Simulation summary

## TiTaRe2Mo2 in Imm2, at a pressure of 20 GPa
MS-PBEl results
calculated bandgap: 0.00 eV

## V3Mn3Ge2 in Pmm2
LDA results
density of electronic states g(E) within roughly 0.2 eV on either side of the Fermi level: 0.788 states/eV per atom

## Zr4Ti4Ag3Hg in I4mm
SOGGA results
calculated bandgap: 0.00 eV

## Mn3GaVSe8 in R3m, (0001) biaxial strain, ε = -1%
PBEsol results
remark: doubtful
cell volume per atom: 18.8 Å3/atom

## Na2LiSbS4 in I-4, I-4 order with 33% unlike pairs
r2SCAN results
remark: doubtful: it includes the strain energy of another functional's geometry
E_form: -0.68 eV/atom

## Nb3MoAs6 in Cm, at a pressure of 9 GPa
r2SCAN results
largest Nb–ligand distance in the first coordination shell: 2.679 Å
dilatation ΔV/V: -7.580 %

## IrBiTe in Pmn21
MACE-MPA-0 (machine-learned potential) results
polycrystalline shear modulus in the Voigt-Reuss-Hill approximation: 47.35 GPa
Hill Young's modulus EH: 123.9 GPa
νH: 0.308
polycrystalline longitudinal elastic wave velocity vl: 3.839 km s⁻¹
isotropic aggregate VS: 2.020 km s⁻¹
Debye temperature from elastic constants: 229.3 K

## VPd2 in Immm
r2SCAN results
largest Pd–ligand distance in the first coordination shell: 2.788 Å

## Cs2Ag3I2Br3 in C2/m
DD-RSH-CAM results
calculated lowest direct bandgap: 4.856 eV

## C8H6N2S6 in P21/c, at a pressure of 1.5 GPa
r²SCAN+D3(BJ)-ATM results
calculated bandgap: 0.50 eV

## Co3Ni2Cu2 in R3m
LDA results
density of electronic states g(E) within roughly 0.2 eV on either side of the Fermi level: 0.966 states/eV per atom
spin polarization around the Fermi energy: -63.51 %
maximum local spin moment: 1.568 μB

## K2NbVS4 in P-6m2
LDA results
remark: doubtful: the gap is so narrow that the bands may be inverted
conduction-band effective mass: 0.86 mₑ

## UPd2Al3 in P6/mmm
PBEsol+D3(BJ)-ATM results
remark: not the ground state
bulk modulus: 144 GPa
experiment: bulk modulus = 159 GPa (powder, 295 K, synchrotron XRD in diamond anvil cell)

## InSH in Pm, -1% [001] uniaxial strain
PET-MAD-S 1.6+D3(BJ) (machine-learned potential) results
cell volume per atom: 21.6 Å3/atom

## Pb2Se3 in C2/c
PBEsol results
E_form: -0.34 eV/atom

## Zn2SiO4 in I-42d, -1% uniaxial strain along [001]
LDA results
remark: doubtful
directionally averaged hole effective mass (harmonic mean): 2.961 mₑ